As measured, Bi2Te2Se (R-3m) has a formation enthalpy of -101.6 kJ/mol (powder, 298 K, EMF of concentration cells). At the r2SCAN+rVV10 level, kawazulite (Bi2Te2Se) shows an E_f of -0.34 eV atom⁻¹.